Computed values

Cd substituting for Sn (site 2 of 2) in Ni3Cu3Sn2 [Pm] (12.5% Cd) was studied in rVV10, where its density of states within about 0.4 eV of the Fermi level equals 0.527 states/eV per atom. As measured, ThSb (Fm-3m) has a = 6.32 Å (rock-salt). Within r2SCAN, rock-salt thorium monoantimonide is found to have a lattice constant a of 6.375 Å, a density of 9.069 g/cm³, a mean distance to the nearest neighbour of 3.188 Å and a shortest distance between two atoms of 3.188 Å. Experimentally, Ru (P63/mmc) has a product of resistivity and mean free path of 5.06 10⁻¹⁶ Ω m² (film, by Fuchs' model, Fuchs-Sondheimer fit of resistivity against thickness). elemental ruthenium [Cmcm, #63] was studied in PBEsol, where its density of states within about 0.4 eV of the Fermi level equals 0.801 states/eV per atom, its Drude plasma energy (mean over directions) equals 8.923 eV and its resistivity times mean free path, ρλ (mean over directions) equals 4.566 10⁻¹⁶ Ω m². Within PBE, a (001) slab of NbIrGe [Pnma, #62] (11.2 Å thick) is found to have a mean distance to the nearest neighbour of 2.554 Å, a distance between the film's outermost nuclei of 9.884 Å and a shortest distance between two atoms of 2.441 Å.